HfRuRhGa (F$\bar{4}$3m)
functional: SCAN
computed band gap: 0.00 eV

rhombohedral InSe, +2.25% [1$\bar{1}$00]/[11$\bar{2}$0] shear strain
functional: LDA (VWN)
computed band gap: 0.25 eV
experiment: unstrained InSe (R3m): band gap 1.26 eV (300 K, Photoluminescence)